Calculated properties

As measured, CaWO4 (I41/a) has a formation enthalpy of -392.5 kcal/mol (298 K).
Q: What does PBEsol give for scheelite CaWO4?
A: The heat of formation is -2.70 eV per atom.

In experiments on Bi12SiO20 (I23), the shear modulus is 33 GPa, the Young's modulus is 84 GPa, the Poisson's ratio is 0.28, the C11 is 129.8 GPa and the C12 is 29.7 GPa (cubic, single crystal, 298 K).
Task: estimate the revPBE result for sillenite Bi12SiO20.
Answer: rigidity modulus μ of the isotropic aggregate 14.3 GPa, Young's modulus (isotropic average) 38.4 GPa, isotropic Poisson's ratio 0.339, C11 81.7 GPa, C12 18.7 GPa and C13 18.7 GPa

When TiBr4 (Pa-3) is measured, the formation enthalpy is -616.5 kJ/mol (powder, 298.15 K, calorimetry of the direct reaction of titanium with bromine).
Q: What does HSEsol give for TiBr4 [Pa-3]?
A: The heat of formation is -1.32 eV per atom.

Task: estimate the optB86b-vdW result for RbBiGeS4 [P21/c].
Answer: heat of formation -0.70 eV per atom